Formula & Space group & Case & Theory & Remark & Result & experimental value \\
\hline
Cs$_4$CrO$_4$ & C2/c & - & PBE+U & - & theoretical band gap on the k-point mesh, which may exceed the true gap (0 if below 0.1 eV) 1.56 eV & - \\
hcp Pd & P63/mmc & +4.5% shear strain between [1-100] and [0001] & GGA-PBEsol & without LO-TO splitting & maximum zone-center phonon frequency (no LO-TO splitting) 226 cm-1 & - \\
AlInO$_3$ & P6$_3$/mmc & - & r²SCAN & - & effective mass of electrons 0.29 mₑ & - \\
wurtzite BeTe & P63mc & -2.25% biaxial strain in the (0001) plane, other dimensions held & GGA-PBEsol & - & strain energy 11.35 meV/atom; mean in-plane normal stress in the tension-positive convention -3.861 GPa & - \\
FeSi2 & P4/mmm & +1.5% uniaxial strain along [100] & PET-OMat-S (machine-learned potential) & - & volume 12.6 A^3/atom & unstrained FeSi2 (P4/mmm): volume 12.88 Å³/atom (diffraction) \\
Zr4HgGeC2 & P-6m2 & - & PET-MAD-S 1.6 (machine-learned potential) & - & elastic modulus C$_{44}$ 53.24 GPa & - \\
TiSi$_3$O$_8$ & Immm & - & r²SCAN & - & formation energy from the elements -2.91 eV per atom & - \\
Mn$_2$FeNi & P4/mmm & biaxially strained by +1.5% in the (100) plane, cell otherwise fixed & MEAM (force field) & - & strain energy 5.401 meV/atom; mean in-plane normal stress in the tension-positive convention 4.640 GPa & - \\